Simulation summary

As measured, ZrNBr (Pmmn) has a volume of 21.37 Å³/atom (diffraction). r2SCAN+rVV10 gives orthorhombic ZrNBr (Pmmn) a V/N of 21.5 Å3/atom.

r2SCAN+rVV10 gives tetragonal Na2Mg2Hf6Tc5 (I4/mmm) a V/N of 20.3 Å3/atom.

r2SCAN+rVV10 predicts that YNi4In (F-43m) has a V/N of 14.1 Å3/atom.

Experiment gives SrBi2O6 (P-31m) a volume of 15.77 Å³/atom (diffraction). DFT (r2SCAN) gives trigonal SrBi2O6 (P-31m) a V/N of 16.1 Å3/atom.

When BaGa4 (I4/mmm) is measured, the volume is 22.48 Å³/atom (diffraction). DFT-PBE gives BaGa4 (I4/mmm) a V/N of 23.1 Å3/atom.

DFT (r2SCAN) predicts that Mg2Ir (Pnma) has a V/N of 16.3 Å3/atom.

DFT-PBE predicts that orthorhombic ordered Ba0.5Sr0.5Ge (Pmmn) has a V/N of 31.4 Å3/atom.

r2SCAN+rVV10 predicts that chalcopyrite In0.5Ga0.5P has a V/N of 22.6 Å3/atom.